Simulation summary

We ran MACE-MPA-0 (machine-learned potential) on ordered Ge0.6Si0.4 (R3m, No. 160) and found that its V/N is 22.0 Å^3/atom.

In the lab, unstrained Zn3As2 (I41/acd) shows a band gap of 1.0 eV. We ran B3LYP on Zn3As2 (Ia-3, No. 206) (+1% isotropic strain within the (001) plane) (remark: doubtful: the step to a band edge, which was taken from another method's bands, may not hold here) and found that its calculated smallest direct gap is 1.146 eV.

We ran DFT-r2SCAN on chalcopyrite CdSnSb2 (-1.5% isotropic strain within the (001) plane) and found that its ΔE vs. the undeformed cell is 2.851 meV per atom and its half-trace of the in-plane stress tensor (compression negative) is -0.843 GPa.

We ran DFT-PBE on CoNi2Ge6 (I4/mmm, No. 139) (remark: doubtful: it includes the strain energy of another functional's geometry) and found that its E_form is -0.07 eV per atom.

We ran DFT-PBEsol on Zr4CSb4 (I4/mmm, No. 139) (at the lattice parameters of Zr4CAs4) and found that its density of states N(E) averaged over approximately EF ± 0.2 eV is 0.745 states/eV per atom.

Experimentally, InP (P63mc) has a band gap of 1.42 eV (nanostructure, 300 K, photoluminescence). We ran GW (G0W0@PBE) on wurtzite InP and found that its calculated band gap is 1.27 eV.

When Hf2Zr2SnSe10 (R-3m, No. 166) is calculated with DFT-PBEsol, the E_form is -0.89 eV per atom.

When PtPdAuCd (P2/m) (-1.5% biaxial strain in the (001) plane) is calculated with DFT-PBEsol, the maximum first-shell bond length around gold is 2.853 Å and the strain perpendicular to the (001) plane is 1.423 %.